Computed values

## trigonal ScGe2SbTe5 (space group #156)
rev-vdW-DF2 results
volume per atom: 29.1 Å3/atom

## rhombohedral ordered In0.8Al0.2P (space group #160)
SevenNet-0+D3(BJ) (machine-learned potential) results
volume per atom: 24.4 Å3/atom

## MgZn2S3 (space group P3m1)
GGA-PBEsol results
ε_s: 8.3

## rhombohedral AlCr2SbSe6 (space group #146)
rSCAN results
hole eff. mass (directional harmonic avg.): 0.961 m_e
maximum atom-resolved spin moment: 3.095 Bohr magnetons

## cubic dilithium oxide (Li2O) (space group #225), +3.6% (110) biaxial strain
rigid-ion Morse (force field) results
volume per atom: 8.6 Å3/atom
measured: unstrained Li2O (Fm-3m): volume = 8.22 Å³/atom (diffraction)

## tetragonal ordered PbS0.8Se0.2 (space group #139), P = 3 GPa
MACE-MPA-0 (machine-learned potential) results
volume per atom: 26.4 Å3/atom

## cubic perovskite TaSrO3
MACE-MPA-0 (machine-learned potential) results
polycrystalline longitudinal elastic wave velocity v_l: 5.951 km s⁻¹
transverse acoustic velocity v_T in polycrystalline form: 3.015 km s⁻¹
Debye temperature derived from elastic moduli: 423.7 K

## ScAl3C3 (space group P63/mmc), +1% uniaxial strain along [0001]
r²SCAN results
frequency of the lowest Γ-point optical mode (negative values denote imaginary frequencies): 65.37 cm^-1

## orthorhombic Ta2LiO5 (space group #59)
r2SCAN+rVV10 results
remark: doubtful: it includes the strain energy of another functional's geometry
formation energy: -2.81 eV/atom

## B20 RuGe, -3% axial strain in the [110] direction
GGA-PBEsol results
volume per atom: 13.9 Å3/atom

## MgZnO2 (space group Pmn21), at 5 GPa
GGA-PBEsol results
frequency of the lowest Γ-point optical mode (negative values denote imaginary frequencies): 101.9 cm^-1
one-third of the trace of the high-frequency dielectric tensor: 3.709

## ε-cobalt monosilicide
PET-MAD-S 1.6 (machine-learned potential) results
bulk modulus: 212 GPa
measured: bulk modulus = 207 GPa

## orthorhombic Zn3CaS4 (space group #38)
MACE-MPA-0 (machine-learned potential) results
volume per atom: 23.9 Å3/atom

## tetragonal ordered Sn0.5Ge0.5 (space group #119), +2.4% axial strain in the [110] direction
GGA-PBE results
density of states within about 0.2 eV of the Fermi energy: 0.472 states/eV per atom
mean Fermi velocity ⟨v_F⟩: 12.01 10⁵ m/s
uniaxial stress σ (positive in tension): 2.299 GPa

## rhombohedral GeSiO3 (space group #148)
HSE results
computed lowest direct bandgap: 4.872 eV

## cubic perovskite cadmium metatitanate
GGA-PBE results
crystallographic density D_x: 5.896 g/cm^3
average nearest-neighbor distance: 2.104 angstrom
lattice parameter a: 3.885 angstrom
average of the 12 shortest interatomic distances from the Cd site: 2.747 angstrom
measured: a = 3.75 Å (diffraction); CdTiO3 (orthorhombic, Pnma): density = 6.5 g/cm³ (298 K)

## Ag2Cd (space group Immm), +2.4% biaxial strain in the (001) plane, other dimensions held
PET-OMat-S (machine-learned potential) results
strain energy: 10.31 meV atom⁻¹
average of the two in-plane principal stresses (tension taken as positive): 3.402 GPa

## orthorhombic MoTa3O8 (space group #71), P = 20 GPa
r²SCAN results
remark: doubtful
volume per atom: 11.0 Å3/atom

## monoclinic CrWP4 (space group #8), at the lattice parameters of WReP4
r²SCAN results
density of states within about 0.2 eV of the Fermi energy: 0.181 states/eV per atom

## cubic thallium lead triiodide (TlPbI3) (space group #221)
HSE results
computed lowest direct bandgap: 2.003 eV
measured: TlPbI3 (Cmcm): band gap = 2.17 eV (single crystal, UV-vis-IR absorption spectroscopy)

## orthorhombic VMoW2S8 (space group #25)
GFN1-xTB (tight binding) results
remark: without LO-TO splitting
highest phonon wavenumber at q = 0 (without LO–TO splitting): 435 cm^-1

## SnSi2 (space group Fm-3m)
revPBE results
density of states within about 0.2 eV of the Fermi energy: 0.573 states/eV per atom
mean Fermi velocity ⟨v_F⟩: 11.36 10⁵ m/s

## ZnSiN2 (space group P3m1), +2.25% biaxial strain in the (0001) plane, other dimensions held
PBE0@PBE results
computed band-gap energy: 2.52 eV

## rhombohedral ordered Sn0.1Si0.4Ge0.5 (space group #160), +1% (0001) biaxial strain
GFN1-xTB (tight binding) results
strain energy: 1.958 meV atom⁻¹
average of the two in-plane principal stresses (tension taken as positive): 1.335 GPa

## NaCl-type caesium bromide
PBEsol+SOC results
computed lowest direct bandgap: 4.157 eV
measured: CsBr (Pm-3m): band gap = 7.3 eV

## cubic ordered Sc0.25In0.75N (space group #221)
PET-OMAD-S (machine-learned potential) results
bulk modulus: 183 GPa

## tetragonal AgTi2 (space group #139)
r²SCAN results
volume per atom: 17.1 Å3/atom

## Sr2HfSnO6 (space group C2/m), at 8 GPa
GGA-PBEsol results
ε_s: 18.8

## rock-salt ZnO (space group Fm-3m), +1% biaxial strain in the (001) plane, other dimensions held
GGA-PBEsol results
computed band-gap energy: 0.70 eV
measured: unstrained ZnO (hexagonal): band gap = 3.3 eV (298 K, direct, approximate)

## rhombohedral ordered Cd0.75Zn0.25S0.75Se0.25 (space group #160), +2.4% (10-10) biaxial strain, out-of-plane dimension fixed
PET-OMat-S+D3(BJ) (machine-learned potential) results
remark: without LO-TO splitting
highest phonon wavenumber at q = 0 (without LO–TO splitting): 267 cm^-1

## trigonal SnSSe (space group #164), -2.4% (0001) biaxial strain, out-of-plane dimension fixed
vdW-DF-cx results
strain energy: 13.07 meV atom⁻¹
average of the two in-plane principal stresses (tension taken as positive): -3.712 GPa

## rhombohedral GaScO3 (space group #161), -2% (0001) biaxial strain
PET-MAD-S 1.6+D3(BJ) (machine-learned potential) results
volume per atom: 10.3 Å3/atom